Crystal, Space group, Theory, Remark, Result, measured
tetragonal ordered KTa0.5Nb0.5Se3, "P4/mmm, No. 123", LDA, -, formation energy -0.78 eV per atom, -
CdF2, P42/mnm, PBE, without LO-TO splitting, highest zone-center phonon frequency 428 cm⁻¹, "CdF2 (Fm-3m): highest zone-centre phonon = 315 cm⁻¹ (300 K, Raman scattering)"